Calculated properties

At the rev-vdW-DF2 level, γ-GaSe (space group R3m) (+0.8% uniaxial strain along [1-100]) shows a computed Eg (direct) of 0.661 eV. When unstrained GaSe (R3m) is measured, the band gap is 2.0 eV.
According to r2SCAN, rhombohedral BaTiO3 (+1.6% biaxial strain in the (11-20) plane) has an ε⊥ (normal to the (11-20) plane) of -0.589 %.
According to HSE06, MgHg2S3 (space group Cmc21) has a V/N of 24.8 A^3/atom.
At the HSE06 level, ferruccite (NaBF4) (space group Cmcm) (at 4.5 GPa) shows a maximum first-shell bond length around fluorine of 1.392 Å and a volume strain εV of -12.33 %.
At the PBE0+SOC level, monoclinic AlNbO4 (-1.5% uniaxial strain along [010]) shows a computed band gap of 5.94 eV.
According to PET-OMat-S (machine-learned potential), Ti3Cd2 (space group R-3m) (on the lattice of Ti3Al2) (remark: without LO-TO splitting) has a highest-frequency Γ mode without LO–TO splitting of 261 cm⁻¹.
At the PBEsol level, Ta2W2Re (space group I4mm) shows a V/N of 16.1 A^3/atom.
According to HSE03, MnAu5 (space group Cmmm) has a magnetic moment per atom of 0.78 μB per atom.